| Crystal | Symmetry | Case | Theory | Remark | Result | measured |
|---|---|---|---|---|---|---|
| MnVP2 | P-3m1 | - | revPBE | - | calculated VBM–CBM gap 0.00 eV | - |
| Mg₂TiSiO₆ | R3 | +1% uniaxial strain along [0001] | PBE0 | doubtful: it includes the strain energy of another functional's geometry | strain energy 2.526 meV/atom | - |
| Sc2In2Al3N7 | Cm | -2.25% biaxial strain in the (001) plane, other dimensions held | PBEsol | - | average electron effective mass 0.77 m_0 | - |
| zinc-blende GaAs | F-43m | +2% uniaxial strain along [110] | RPBE | doubtful: the gap is so narrow that the bands may be crossed or inverted | calculated E_g^dir 0.043 eV | unstrained GaAs (sphalerite, F-43m): band gap 1.43 eV (at Γ) |
| LiFePO₄ | Fdd2 | spins alternating (001) planes | PBE | - | length of lattice vector a 5.666 Å; cell parameter along the b axis 11.28 Å; unit-cell edge length c 9.343 Å; mass per unit volume 3.510 g/cc; mean distance to the closest neighbouring atom 1.706 Å | LiFePO4 (Pnma): density 3.7 g/cm³ |
| Ga₂AlSb₃ | I4̄m2 | - | HSE06@PBE | - | calculated VBM–CBM gap 0.98 eV | - |
| TiSTe | - | atomically thin sheet, +3% biaxial strain in its plane | PBEsol | doubtful | density of electronic states g(E) within roughly 0.2 eV on either side of the Fermi level 0.336 states/eV per atom | - |
| siderite (FeCO₃) | - | spins alternating (0001) planes | PBEsol | - | V/N 9.4 Å³/atom | FeCO3 (R-3c): volume 9.76 Å³/atom (diffraction) |
| InGaZnO₄ | R3m | +2% biaxial strain in the (0001) plane | PBE | - | calculated E_g^dir 1.063 eV | unstrained InGaZnO4 (R-3m): band gap 3.27 eV (powder, optical gap) |
| CdZnSeTe | P3m1 | +0.5% biaxial strain in the (0001) plane | PBEsol | without LO-TO splitting | highest-frequency Γ mode without LO–TO splitting 184 cm⁻¹ | - |
| ordered Si₀.₅Ge₀.₅ | I4̄m2 | - | PBEsol | - | V/N 16.6 Å³/atom | - |
| GaAlAsSb | R3m | -1% biaxial strain in the (10-10) plane | PBE | - | strain energy 2.063 meV/atom; mean biaxial stress (tension positive) -1.226 GPa | - |
| PdNiSi₂ | Pmn2₁ | +2% biaxial strain in the (010) plane | LDA | - | DOS at E_F 0.297 states/eV per atom; strain energy 9.255 meV/atom; mean biaxial stress (tension positive) 5.439 GPa | - |
| Hf2Ta3C5 | C2/m | -3% uniaxial strain along [010], other dimensions held | LDA | - | calculated VBM–CBM gap 0.00 eV | - |
| Na2CoRuO4 | C2/m | - | r2SCAN | - | total magnetic moment per atom 0.62 μB per atom | - |
| ScVGaAs | Pmn21 | at 4 GPa | PBEsol | - | longest As–neighbour distance in the first coordination sphere 3.189 Å; (V − V_0)/V_0 -3.014 % | - |
| AlBP₂ | Amm2 | - | PET-OMAD-S (machine-learned potential) | doubtful: it includes the strain energy of another functional's geometry | formation energy from the elements 0.22 eV atom⁻¹ | - |
| NbWMo₃ | Fmm2 | +1% biaxial strain in the (001) plane | MACE-MPA-0 (machine-learned potential) | - | V/N 16.4 Å³/atom | - |
| Ag | C2/m | -2.4% biaxial strain in the (001) plane | LDA | - | density of electronic states g(E) within roughly 0.2 eV on either side of the Fermi level 0.253 states/eV per atom; mean Fermi velocity ⟨v_F⟩ 14.53 10⁵ m/s; strain energy 7.507 meV/atom; mean biaxial stress (tension positive) -3.227 GPa | - |
| Ni6AuCu2Sn3 | P-3m1 | +1% biaxial strain in the (0001) plane | PBEsol | - | V/N 13.5 Å³/atom | - |
| NaSb₂ | Fd3̄m | - | PBEsol | - | mass per unit volume 4.955 g/cc; mean distance to the closest neighbouring atom 3.343 Å; length of lattice vector a 8.940 Å; mean Na-site bond distance (CN = 16) 3.747 Å | - |
| MoReS₃Se | P3m1 | - | LDA | - | density of electronic states g(E) within roughly 0.2 eV on either side of the Fermi level 0.594 states/eV per atom; spin polarization near E_F 3.77 %; largest local magnetic moment (spin contribution) 0.115 μB | - |
| wurtzite AlSb | - | -1% biaxial strain in the (11-20) plane | PBE | - | calculated VBM–CBM gap 0.92 eV | unstrained AlSb (phase not stated): band gap 1.6 eV (indirect, conduction minimum at X) |
| RuSTe | Cm | +1% biaxial strain in the (001) plane | PBEsol | - | density of electronic states g(E) within roughly 0.2 eV on either side of the Fermi level 0.578 states/eV per atom; strain energy 2.402 meV/atom; mean biaxial stress (tension positive) 1.992 GPa | - |